compound  symmetry  case  method  remark  result  expt.
ordered Ta0.5Nb0.5Sb(1 0 0)  #44  film 3.7 angstroms in thickness  GGA-PBEsol  -  D(EF) 1.411 states/eV per atom  -
alpha-CsPbI3  -  -  PET-MAD-S 1.6 (machine-learned potential)  -  V/N 51.1 Å3/atom  CsPbI3 (Pnma): volume 44.39 Å³/atom (293 K, diffraction)
Ga2GeTe  R3m  -  MACE-MPA-0 (machine-learned potential)  -  V/N 27.0 Å3/atom  -
L10 CoPt(1 0 1)  #123  film 13.1 angstroms in thickness  PET-OMat-S (machine-learned potential)  -  E_surf 1.70 J m-2  -
ordered InTe0.5S0.5(1 0 0)  #31  film 6.3 angstroms in thickness  HSE  doubtful: the step to a band edge, which was taken from another method's bands, may not hold here  E_vac − E_CBM 4.69 eV  -
MgGeN2  P3m1  (11-20) surface, 9.6 Å film  HSE  -  E_vac − E_CBM 3.64 eV  -
zinc-blende BeS  #216  neutral vacant beryllium site, 54-atom supercell  GGA-PBE  -  net spin magnetic moment per cell 2 μB; largest single-site spin moment (m_max) 0.185 μB  -
Co4HfZrSi4  #65  -  SevenNet-0 (machine-learned potential)  -  polycrystalline shear wave velocity 2.702 km/s; elastic Debye temperature θD 380.3 K  -
IrPtSi2  Pmc21  -  PET-OMAD-S (machine-learned potential)  without LO-TO splitting  maximum zone-center phonon frequency (no LO-TO splitting) 438 cm-1  -
FeTeSe(1 0 0)  #31  film 9.3 angstroms in thickness  r²SCAN  doubtful: it includes the strain energy of another functional's geometry  E_surf 1.13 J m-2  -
ZnCr2O4  #141  neutral vacant chromium site, 28-atom supercell  r²SCAN  -  calculated maximum bandgap in the neighbourhood of the Fermi energy 1.145 eV; calculated energy of the lowest unoccupied state relative to the highest occupied state 0.245 eV  -
Sn2SiC  #160  neutral vacant tin site (4-fold site), 28-atom supercell  LDA  -  average outward relaxation of the first-neighbor shell around the defect -0.535 Å; displacement d_max of the most displaced host atom 0.685 Å  -
alpha-quartz SiO2  P3221  N substituting for O, 5.56% N  GGA-PBEsol  -  net spin magnetic moment per cell 1 μB; largest single-site spin moment (m_max) 0.535 μB  -
CeOS  #156  neutral vacant oxygen site (site 2 of 3), 36-atom supercell  PBE0  -  calculated energy of the lowest unoccupied state relative to the highest occupied state 0.844 eV; net spin magnetic moment per cell 2 μB; largest single-site spin moment (m_max) 0.841 μB  -
Mg2SnSiN4  #40  neutral silicon on the tin site, 32-atom cell, μi = μi(pure element)  PET-MAD-S 1.6 (machine-learned potential)  -  E_f -2.56 eV  -
CdHgSSe  #160  neutral mercury on the cadmium site, 28-atom cell, μi = μi(pure element)  PET-MAD-S 1.6 (machine-learned potential)  -  E_f 1.07 eV  -
WAu3  #225  -  EAM (force field)  doubtful: the cell and its end members may not have kept one structure  enthalpy of mixing ΔH_mix with respect to pure Im-3m tungsten and Im-3m gold 416.1 meV atom⁻¹  -
LaGaTe3  #156  -  LDA  -  electron band mass 1.03 m₀  -
YSc2N3  C2/m  (010) surface, 9.9 Å film  GGA-PBE  -  average nearest-neighbor distance 2.149 Å; film thickness measured between the outermost atomic centers 8.277 Å; min. internuclear distance 2.079 Å  -
fluorite-type CoSi2(1 1 1)  -  film 9.2 angstroms in thickness  GGA-PBE  doubtful: it includes the strain energy of another functional's geometry  E_surf 1.50 J m-2  -
In3GaSe3S  #6  isolated sheet, 2-layer-thick film  LDA  -  electron band mass 0.15 m₀  -
baddeleyite-type HfO2(0 1 0)  -  film 5.2 angstroms in thickness  revPBE  doubtful: it includes the strain energy of another functional's geometry  E_surf 2.29 J m-2  -
rhombohedral Sb(10-11)  #166  film 10.8 angstroms in thickness  optB86b-vdW  -  workfunction 4.70 eV  Sb (R-3m): work function 4.7 eV
AgCl(10-10)  #186  film 7.3 angstroms in thickness  GGA-PBEsol  -  E_surf 0.07 J m-2  -
AlBNP  #156  germanium-on-aluminum substitution, substituted fraction x = 1/9  MACE-MPA-0+D3(BJ) (machine-learned potential)  -  substitution energy E_sub 0.84 eV  -
pseudobrookite-type MgTi2O5(0 0 1)  -  film 15.0 angstroms in thickness  revTPSS  -  calculated minimum vertical band gap 2.791 eV  bulk MgTi2O5 (Cmcm): band gap 3.6 eV (298 K)
WMoSi4  C2/m  -  r²SCAN  -  electronic density of states near the Fermi level (within about 0.4 eV) 0.101 states/eV per atom  -
WMoS3Se  #156  neutral vacant sulfur site (site 6 of 6), 36-atom cell, μi = μi(pure element)  PET-OMat-S+D3(BJ) (machine-learned potential)  -  E_f 3.66 eV  -
Cu2FeGeS4  #42  lithium-on-iron substitution, substituted fraction x = 1/4  GGA-PBE  -  lattice constant a 7.572 Å; b-axis lattice constant 7.549 Å; c-axis length 10.62 Å; ⟨dNN⟩ (dopant site, 4-fold coordination) 2.393 Å; volume change per atom 0.369 %  -
Ga4Te3Se  P3m1  Sb substituting for Te (site 2 of 3), 1 in 12  LDA  -  calculated maximum bandgap in the neighbourhood of the Fermi energy 0.223 eV; calculated energy of the lowest unoccupied state relative to the highest occupied state 0.000 eV  -
In3PAs2  P3m1  (11-20) surface, 4.3 Å film  GGA-PBE  -  calculated Eg 1.63 eV  bulk In3PAs2 (alloy, F-43m): band gap 0.7 eV (0 K, transmission edge and photoluminescence)
rutile VO2(1 0 0)  #136  film 9.1 angstroms in thickness  GGA-PBE  -  workfunction 5.54 eV  VO2 (P21/c): work function 4.81 eV